Computed values

At the GGA-PBEsol level, tetragonal RhSn<sub>2</sub> (I4/mcm, no. 140) shows an average DOS within approximately ±0.2 eV of the Fermi level of 0.402 states/eV per atom. At the TM level, rhombohedral In<sub>4</sub>NAs<sub>3</sub> (R3m, no. 160) shows an average DOS within approximately ±0.2 eV of the Fermi level of 0.099 states/eV per atom. According to LDA+SOC, MgHgS2 (Pmn21) has a highest zone-center phonon frequency of the computed cell of 358.1 cm⁻¹. At the MACE-MPA-0 (machine-learned potential) level, Cs3PS3 (R3m) shows an elastic stiffness constant C<sub>44</sub> of 3.78 GPa, a Poisson's ratio ν<sub>H</sub> in the Hill approximation of 0.360, an isotropic aggregate V<sub>P</sub> of 2.444 km/s, a polycrystalline transverse sound velocity of 1.144 km/s and a Θ<sub>D</sub> (elastic) of 116.2 K. At the r2SCAN+D3(BJ) level, RbNa2SbO4 (I-42m) (+2% biaxial strain in the (001) plane) shows a calculated minimum direct band gap of 3.360 eV. According to rev-vdW-DF2, L21 NbRu<sub>2</sub>Al (+1.5% biaxial (001) strain at constant perpendicular cell length) has a calculated E<sub>g</sub> of 0.00 eV. At the r2SCAN-L level, hexagonal niobium diboride (P6<sub>3</sub>/mmc, no. 194) shows a formation enthalpy of -0.64 eV per atom. As measured, NbB2 (P6/mmm) has a formation enthalpy of -198 kJ/mol (298 K, calorimetry). At the GGA-PBEsol level, tetragonal Na<sub>2</sub>CdSnO<sub>4</sub> (I-4, no. 82) (remark: without LO-TO splitting) shows a highest optical phonon frequency at Γ of 638 cm⁻¹. At the HSEsol level, monoclinic ordered Si<sub>0.5</sub>Ge<sub>0.375</sub>Sn<sub>0.125</sub> (Cm, no. 8) (biaxially strained by -2% in the (001) plane) shows a cell volume per atom of 22.3 Å³/atom. According to r²SCAN, Ti4Pd3PtGe4 (P-43m) has a cell volume per atom of 17.3 Å³/atom. According to PET-MAD-S 1.6+D3(BJ) (machine-learned potential), rock-salt RaSe (Fm-3m) has a cell volume per atom of 40.0 Å³/atom. At the WC level, monoclinic Pt<sub>2</sub>Ag<sub>5</sub> (C2/m, no. 12) shows an average DOS within approximately ±0.2 eV of the Fermi level of 0.339 states/eV per atom. According to r²SCAN, ZnAg3 (Pm-3m) has a cell volume per atom of 16.5 Å³/atom. According to GGA-PBEsol, orthorhombic ordered In<sub>0.5</sub>Al<sub>0.5</sub>O (Pna2<sub>1</sub>, no. 33) has an effective mass of electrons of 1.03 mₑ. At the SCAN+rVV10 level, tetragonal MnCuSe<sub>2</sub> (P-4m2, no. 115) shows a cell volume per atom of 21.0 Å³/atom. At the r²SCAN level, rhombohedral La<sub>2</sub>CoNiSe<sub>6</sub> (R-3, no. 148) shows a lattice constant a of 7.153 Å, a cell parameter along the c axis of 14.60 Å, a calculated density of 6.695 g/cm³, a mean nearest-neighbour (NN) spacing of 2.561 Å and a mean nearest-neighbour (NN) distance of lanthanum for a coordination number of 11 of 3.248 Å. According to TM, hexagonal Sc<sub>3</sub>Pd<sub>2</sub>Al<sub>3</sub>Si (P-62m, no. 189) has a cell volume per atom of 17.3 Å³/atom. At the r²SCAN level, Mg2CdZnSe4 (P-4m2) (+1% biaxial strain in the (110) plane) shows an E<sub>strained</sub> − E<sub>unstrained</sub> of 0.833 meV atom⁻¹ and an avg. in-plane stress (+ = tension) of 0.508 GPa. According to r²SCAN, KRbCdFCl3 (Imm2) has a mean nearest-neighbour (NN) distance of potassium for a coordination number of 9 of 3.366 Å. At the r²SCAN level, tetragonal In<sub>2</sub>SnPb (I-4m2, no. 119) ([010] axis strained by +2%, remaining dimensions unchanged) (remark: doubtful) shows an average electron speed at the Fermi level of 9.972 10⁵ m/s. According to HSE, tetragonal VMnGa (I4mm, no. 107) has a formation enthalpy of 0.30 eV per atom. At the MVS level, chalcopyrite zinc tin diphosphide (uniaxial strain ∥ [001]: +1.6%) shows a calculated minimum direct band gap of 1.989 eV. In experiments on ZnSnP2 (chalcopyrite, I-42d), the band gap is 1.45 eV (300 K, direct, undoped). At the HSE level, monoclinic ScSb<sub>3</sub>Ga<sub>4</sub>O<sub>12</sub> (P2, no. 3) shows a mean nearest-neighbour (NN) distance of scandium for a coordination number of 6 of 2.188 Å and a mean nearest-neighbour (NN) distance of antimony for a coordination number of 6 of 2.319 Å. At the HSE level, NbRh3Al2 (P4/mmm) shows a formation enthalpy of -1.13 eV per atom. At the PET-OMat-S (machine-learned potential) level, tetragonal Au<sub>2</sub>AgGa (I4/mmm, no. 139) (remark: doubtful: it relaxed to a cell whose proportions differ from the given one's by over 8%; without LO-TO splitting) shows a highest optical phonon frequency at Γ of 137 cm⁻¹. According to DD-RSH-CAM, orthorhombic phosphorus(III) fluoride (Ama2, no. 40) (under an applied pressure of 1.5 GPa) has a calculated E<sub>g</sub> of 10.67 eV. According to HSE, cristobalite-type PNO (I2<sub>1</sub>2<sub>1</sub>2<sub>1</sub>, no. 24) (biaxially strained by -1% in the (010) plane) has a calculated E<sub>g</sub> of 6.80 eV. According to rVV10, 1T-vanadium(IV) telluride (applied [1-100]–[11-20] shear of +2.25%) (remark: without LO-TO splitting) has a highest optical phonon frequency at Γ of 248 cm⁻¹. According to rigid-ion Morse (force field), Ba2SrO3 (Immm) (remark: without LO-TO splitting) has a highest optical phonon frequency at Γ of 372 cm⁻¹. According to r²SCAN, AgGa3P2Se2 (P-4m2) has a lowest q = 0 optical phonon frequency ν<sub>opt</sub> (minus sign if imaginary) of 32.11 cm⁻¹. According to GGA-PBEsol, Ti2Ge3C5 (R3m) has a hole effective mass (harmonic mean over directions) of 0.516 mₑ, a G<sub>VRH</sub> of 90.10 GPa, a Young's modulus (Voigt–Reuss–Hill average) of 231.1 GPa, an elastic stiffness constant C<sub>11</sub> of 328.8 GPa and an elastic stiffness constant C<sub>12</sub> of 104.3 GPa. According to HSE03, tetragonal TaCr<sub>7</sub> (I4/mmm, no. 139) has a calculated E<sub>g</sub> of 0.00 eV.